DFT results

Within DFT-HSE06, Sr2Ca2PBiO (I4mm) is found to have a volume per atom of 26.3 Å³/atom.
ZrS (P4/nmm) was studied in MS0, where its volume per atom equals 18.1 Å³/atom. Measurements on it find a volume of 19.88 Å³/atom (diffraction).
Within MACE-MPA-0+D3(BJ) (machine-learned potential), chalcopyrite AgGaS2 (I-42d) (+3% [100] uniaxial strain) is found to have a volume per atom of 21.3 Å³/atom. Experimentally, unstrained AgGaS2 (I-42d) has a volume of 21.15 Å³/atom (diffraction).
Within SevenNet-0 (machine-learned potential), Co3Cd2 (P4/mmm) (remark: doubtful: it relaxed to a cell whose proportions differ from the given one's by over 8%) is found to have a volume per atom of 14.7 Å³/atom.
Within vdW-DF-C09, CrFCl2 (Immm) (under biaxial strain of +1% in the (001) plane) is found to have a volume per atom of 17.7 Å³/atom.
Within SevenNet-l3i5 (machine-learned potential), stannite Cu2ZnSiTe4 (under biaxial strain of +1.6% in the (001) plane) is found to have a volume per atom of 27.5 Å³/atom.
Within MACE-MPA-0 (machine-learned potential), Cr3Fe2Pt (P3m1) is found to have a volume per atom of 12.7 Å³/atom.
Within CHGNet 0.3.0 (machine-learned potential), Ag5Pd3Al (Imm2) (under biaxial strain of +2.4% in the (010) plane) is found to have a volume per atom of 17.0 Å³/atom.
Within DFT-PBEsol, CuAgF2 (Pmma) is found to have a volume per atom of 12.1 Å³/atom.
Sr2LuSbO6 (C2/m) was studied in MACE-MPA-0 (machine-learned potential), where its volume per atom equals 14.0 Å³/atom.
C16H2Br2F10N4 (P-1) (at 6 GPa) was studied in PET-OMat-S+D3(BJ) (machine-learned potential), where its volume per atom equals 10.0 Å³/atom. In experiments on C16H2Br2F10N4 (P-1) at ambient pressure, the volume is 12.45 Å³/atom (100 K, diffraction).
1T-TiSe2 (-1.5% [1-100] uniaxial strain) was studied in rev-vdW-DF2, where its volume per atom equals 21.2 Å³/atom. In the lab, unstrained TiSe2 (P-3m1) shows a volume of 21.60 Å³/atom (diffraction).
O3-LiNiO2 (under 2 GPa pressure) was studied in MACE-MPA-0 (machine-learned potential), where its volume per atom equals 8.5 Å³/atom.
Within DFT-PBEsol, Au7Zn2 (P-31m) is found to have a volume per atom of 16.4 Å³/atom.
PdAg2Sn4 (C2/m) was studied in PET-OMat-S (machine-learned potential), where its volume per atom equals 23.2 Å³/atom.
Within DFT-PBEsol, Zr4HfSiN2 (P-6m2) is found to have a volume per atom of 16.2 Å³/atom.